Calculated properties

1. Si11 Sn1 (Cm, #8), at p = 2 GPa: HSE06 hybrid DFT (remark: doubtful: the step to a band edge, which was taken from another method's bands, may not hold here) calculated minimum direct energy gap 0.586 eV
2. Nb1 Re1 S2 Se2 (R3m, #160): r2SCAN meta-GGA electronic DOS in a window of about ±0.2 eV centered on the Fermi energy 0.561 states/eV per atom
3. Ge1 Sn1 V2 (Pmmm, #47): DFT (PBEsol) E_f 0.07 eV per atom
4. gallium antimonide (Pa-3, #205): LAK (remark: doubtful: it includes the strain energy of another functional's geometry) energy relative to the R-3m phase -536.8 meV atom⁻¹
5. Mg1 Se2 Zn1 (R3m, #160), +3% strain along [0001], no Poisson relaxation: GLLB-SC calculated minimum direct energy gap 2.819 eV
6. Li3Ge (Fm-3m): revPBE+D3(BJ) (remark: without LO-TO splitting) top zone-centre optical mode 447 1/cm
7. Cd2 Mg5 O7 (C2/m, #12): r2SCAN meta-GGA mh* (harmonic average over directions) 1.476 m₀
8. Al1 In1 Se1 Te1 (P3m1, #156): rev-vdW-DF2 mh* (harmonic average over directions) 0.325 m₀
9. MnCoPdNi (Pmm2), +3% biaxial strain in the (001) plane: DFT (PBEsol) (remark: doubtful) E(ε) − E(0) 23.33 meV atom⁻¹
10. C4 Ge4 Si5 Sn3 (Pm, #6): PET-OMat-S (machine-learned potential) V/N 17.6 Å³ per atom
11. AlB2 (P6/mmm), +2.25% biaxial strain in the (10-10) plane: DFT-LDA (remark: doubtful) electronic DOS in a window of about ±0.2 eV centered on the Fermi energy 0.128 states/eV per atom
12. Al1 B2 Ga1 N4 (P-42m, #111): PBE0@PBE calculated minimum direct energy gap 5.306 eV
13. niobium indium carbide MAX phase (P6_3/mmc, #194): revTPSS electronic DOS in a window of about ±0.2 eV centered on the Fermi energy 0.439 states/eV per atom
14. Co1 Ge1 Mn1 (P6_3/mmc, #194): optB86b-vdW electronic DOS in a window of about ±0.2 eV centered on the Fermi energy 0.805 states/eV per atom, spin polarization P close to the Fermi level -11.49 %, largest single-site spin moment (m_max) 2.481 μ_B; vs lab value: ordered moment 2.4 μB (hexagonal Ni2In-type, for Mn, NMR)
15. Ag3Cu3Sn2 (Pmm2): DFT (PBEsol) lattice parameter a 4.477 Å, b 5.796 Å, c-axis length 4.976 Å, theoretical density 9.667 g/cm3, avg. NN distance rNN 2.750 Å, shortest Ag nearest-neighbour distance 2.753 Å
16. Al2 La1 O6 Y1 (P4/mmm, #123): HSE06@PBE calculated minimum direct energy gap 5.347 eV
17. Be1 Si1 Zr1 (P6_3/mmc, #194), -1% (11-20) biaxial strain: PET-MAD-S 1.6 (machine-learned potential) E(ε) − E(0) 2.581 meV atom⁻¹, average in-plane stress (tensile positive) -2.922 GPa
18. hexagonal NiSe (P63/mmc), at 5 GPa: r2SCAN meta-GGA calculated E_gap 0.00 eV
19. Ge2 Si1 Sn1 (I-42d, #122), +2% strain along [001], no Poisson relaxation: B3PW91 calculated E_gap 0.89 eV
20. Ga1 In3 Se2 Te2 (P3m1, #156), uniaxial [1-100] strain of -0.5%: HSE03 calculated E_gap 0.70 eV
21. Al1 Bi2 Ga1 (P3m1, #156), +1% (0001) biaxial strain: WC (remark: doubtful) electronic DOS in a window of about ±0.2 eV centered on the Fermi energy 0.044 states/eV per atom
22. Mo1 N2 W1 (P3m1, #156), ordered P3m1 structure with 12% unlike-atom pairs: optB88-vdW (remark: doubtful: it includes the strain energy of another functional's geometry) energy relative to the P3m1 ordering with 6% unlike pairs 17.40 meV atom⁻¹
23. rutile NiF2 (P42/mnm): PBE+U largest single-site spin moment (m_max) 1.838 μ_B; vs lab value: ordered moment 2 μB (tetragonal, for Ni, 23 K)
24. rutile germanium dioxide (P4_2/mnm, #136), uniaxial [001] strain of -4.5%: GW (G₀W₀@PBE) calculated E_gap 4.02 eV; vs lab value: unstrained GeO2 (rutile, P42/mnm): optical gap 5.35 eV (direct-allowed transition)
25. rock-salt lithium chloride, +1.5% (110) biaxial strain: B3LYP+D3(BJ) calculated E_gap 8.20 eV; vs lab value: unstrained LiCl (rock-salt, Fm-3m): band gap 9.5 eV (approximate)
26. ZrMoMn2Ru4 (R-3m), -1.5% biaxial strain in the (0001) plane: DFT-LDA calculated E_gap 0.00 eV
27. YInAl2N4 (P2/m): PET-OMAD-S (machine-learned potential) isotropic shear modulus μ (Hill approximation) 121.7 GPa, E_VRH 302.0 GPa, polycrystalline Poisson's ratio ν (Hill average) 0.240, polycrystalline P-wave velocity 7.685 km s⁻¹, transverse sound velocity vt of the polycrystalline aggregate 4.493 km s⁻¹, θD^el 671.1 K
28. LaScO3 (P3m1): DFT (PBEsol) E_f -3.41 eV per atom
29. Al1 As5 Ga4 (Cm, #8): PET-OMat-S+D3(BJ) (machine-learned potential) (remark: without LO-TO splitting) top zone-centre optical mode 364 1/cm
30. Pt1 Se6 Sn1 V1 (P3m1, #156), +2% (0001) biaxial strain: HSEsol calculated E_gap 0.00 eV
31. ZrTa4C5 (R-3m), +1.5% biaxial strain in the (0001) plane: DFT (PBEsol) lattice parameter a 3.215 Å, c-axis length 38.41 Å, theoretical density 12.68 g/cm3, avg. NN distance rNN 2.244 Å, shortest C nearest-neighbour distance 2.232 Å, first-shell C bond distance (max.) 2.315 Å
32. Se5 Ta2 (Cmmm, #65): DFT (PBE) V/N 28.7 Å³ per atom